Cu3SbTe4 (space group I-42m), (100) surface, 6.0 Å film by DFT-r2SCAN → average nearest-neighbor distance 2.594 Å, extent of the slab's atomic coordinates along the surface normal 6.209 Å, shortest interatomic distance d$_{min}$ 2.534 Å
MoTe$_2$ (space group P-6m2) by DFT (LDA) → mean atomic volume 24.5 Å³/atom [experiment: MoTe2 (P63/mmc): volume 24.96 Å³/atom (diffraction)]
Mo$_3$TiSi$_2$C$_6$ (space group P3m1) by DFT-HSE06 → electronic DOS in a window of about ±0.4 eV centered on the Fermi energy 0.303 states/eV per atom
ordered Sc$_{0.625}$Ga$_{0.375}$N (space group P2/m) by DFT-r2SCAN → unit-cell parameter a 5.354 Å, b lattice parameter 6.251 Å, unit-cell edge length c 5.416 Å
BiInMg$_2$ (space group Pmmn) by vdW-DF3-opt1 (remark: doubtful) → electronic DOS in a window of about ±0.2 eV centered on the Fermi energy 0.432 states/eV per atom
WO3 (space group P-421m) by DFT-PBEsol → theoretical largest gap near E$_F$ 1.183 eV, theoretical ε(lowest unoccupied) − ε(highest occupied) 1.183 eV [experiment: WO3 (P21/c): band gap 2.68 eV (bulk)]
In$_3$Au$_4$MgSr$_2$ (space group C222) by r²SCAN+SOC → electronic DOS in a window of about ±0.4 eV centered on the Fermi energy 0.470 states/eV per atom
SnHg$_2$Cu$_4$GeS$_8$ (space group Amm2) by PBEsol0 (remark: doubtful: it includes the strain energy of another functional's geometry) → E$_{mix}$ (ref. Cu$_2$HgSnS$_4$ and Cu$_2$HgGeS$_4$, both I-42m) 4.373 meV atom⁻¹
Al$_3$InP$_3$As(0 1 0) (space group Cm), 4.0 Å thick film by N12-SX → theoretical VBM–CBM gap 2.86 eV
ZnPd$_4$Ca$_2$Sb$_3$ (space group P-4m2) by DFT-r2SCAN → electronic DOS in a window of about ±0.4 eV centered on the Fermi energy 0.406 states/eV per atom
SnCuScSe$_2$Te(0 1 0) (space group Cmcm), 13.4 Å thick film by DFT-HSE06 → ionization potential 4.21 eV
Ga$_4$CaO$_7$ (space group C2/c), C dopant on an O site (CO) (site 1 of 4), 1/14 substitution by DFT-r2SCAN → total magnetization of the cell 2 μ_B, largest local magnetic moment (spin contribution) 1.088 μ_B
PtIr$_3$Zr$_2$Si$_4$ (space group C222), Hf dopant on a Zr site (HfZr), 1/6 substitution by optB88-vdW → electronic DOS in a window of about ±0.4 eV centered on the Fermi energy 0.384 states/eV per atom
wolframite-type WMgO$_4$, Au dopant on a Mg site (AuMg), 1/4 substitution by DFT-HSE06 → theoretical largest gap near E$_F$ 1.730 eV, theoretical ε(lowest unoccupied) − ε(highest occupied) 0.000 eV [experiment: undoped WMgO4 (wolframite, P2/c): band gap 4.06 eV (direct, optical absorption)]
TaHf$_2$Se$_6$, freestanding sheet by r²SCAN+SOC → electronic DOS in a window of about ±0.4 eV centered on the Fermi energy 0.371 states/eV per atom
A15 V3Si (space group Pm-3n), As substituting for Si, 1 in 8 by r²SCAN+SOC → electronic DOS in a window of about ±0.4 eV centered on the Fermi energy 1.149 states/eV per atom
SnAu$_3$Pd$_4$(1 0 0) (space group I4/mmm), 8.4 Å thick film by DFT-HSE06 → electron work function 4.95 eV
Ru$_5$FeTi$_3$Si$_3$ (space group Imm2) by DFT-r2SCAN → mean atomic volume 12.9 Å³/atom
ZnMg$_4$SSe$_4$ (space group P1) by r²SCAN-L → optical transition energy (median) 6.399 eV
MnAsSe(0 0 1) (space group P2$_1$/c), 8.0 Å thick film by DFT-PBEsol → net magnetic moment μ 0.40 μ_B/atom
Y6GaSb2 (space group P31m), neutral Ga-on-Sb antisite, 27-atom cell, from the pure elements by TM (remark: doubtful: it includes the strain energy of another functional's geometry) → formation enthalpy 1.52 eV
BiMg$_8$(1 0 0) (space group I4/mmm), 4.9 Å thick film by DFT-r2SCAN → electron work function 3.53 eV
RbO$_2$F$_2$(0 1 0) (space group C2/m), 8.8 Å thick film by MS-B86bl → theoretical VBM–CBM gap 0.99 eV
Ba2LaAu (space group P4mm), Cd substituting for Au, 1 in 8 by DFT-r2SCAN → unit-cell parameter a 4.000 Å, unit-cell edge length c 10.81 Å, average distance from the impurity site to the 12 nearest atoms 3.610 Å, atomic volume change ΔΩ/Ω$_0$ 0.968 %